Simulation summary

DFT (PBEsol) run on layered perovskite neodymium dititanate finished: high-frequency dielectric constant = 5.60
PBE0 run on SrBi₂O₆ [P-31m, trigonal], r2SCAN-optimized structure finished: theoretical minimum direct band gap = 3.63 eV
HSE06+D3 run on baryte (barium sulfate) finished: static k value = 11.0 [expt.: static permittivity = 12.25 (principal axis II)]
r2SCAN+D3 run on chalcopyrite silver indium diselenide [I-42d, tetragonal] finished: mean atomic volume = 27.6 A^3/atom [expt.: volume = 27.00 Å³/atom (diffraction)]
vdW-DF-cx run on RbH2PO4 [I-42d] finished: enthalpy of formation = -1.88 eV per atom [expt.: formation enthalpy = -1569.7 kJ/mol (298 K)]
revTPSS run on HoAu3 [Pmmn] finished: cell parameter a = 4.951 angstrom, lattice constant b = 6.002 angstrom, unit cell dimension c = 5.093 angstrom [expt.: a = 4.966, b = 6.06, c = 5.086 Å (diffraction, on the paper's own axes)]
DFT (PBE) run on K3YF6 [P21/c] finished: mean atomic volume = 19.5 A^3/atom
DFT (PBE) run on rock-salt SnTe [Fm-3m] finished: theoretical bandgap = 0.05 eV [expt.: band gap = 0.18 eV (rock salt)]
r2SCANh run on EuCdGeS₄ [Ama2, orthorhombic], r2SCAN-optimized structure finished: theoretical bandgap = 1.37 eV [expt.: band gap = 2.5 eV (orthorhombic)]
MS2 run on Bi2ZnB2O7 [Pba2] finished: G_iso = 47.6 GPa, tensile modulus (isotropic) = 124 GPa, Poisson's ratio of a randomly oriented polycrystal = 0.304, C11 = 177 GPa, C12 = 69.8 GPa, C13 = 73.1 GPa
PBE+D3 run on o-Fe₇C₃ [Pnma, orthorhombic] finished: net magnetization = 1.16 μB/atom
rVV10 run on NbPt₃ [P2₁/m, monoclinic] finished: cell parameter a = 4.981 angstrom, lattice constant b = 5.663 angstrom, unit cell dimension c = 9.493 angstrom, beta = 100.66 ° [expt.: b = 5.537 Å (on the paper's own axes)]
LAK run on h-holmium manganite (remark: 4f levels left out) finished: theoretical bandgap = 1.15 eV [expt.: optical gap = 1.35 eV (powder, absorption edge)]
r2SCAN+D3 run on galena (lead sulphide) [Fm-3m, cubic] finished: high-frequency dielectric constant = 14.4 [expt.: electronic permittivity = 18.4 (NaCl type, 77 K)]
r2SCAN0 run on tetragonal bismuthyl iodide [P4/nmm, tetragonal] (remark: the highest of several in any direction) finished: ω_LO(Γ) = 526 cm-1
optB86b-vdW run on tenorite (copper(II) oxide) (remark: the same as without the splitting, since it is a metal in optB86b-vdW) finished: ω_max(Γ) with LO-TO splitting = 527 cm-1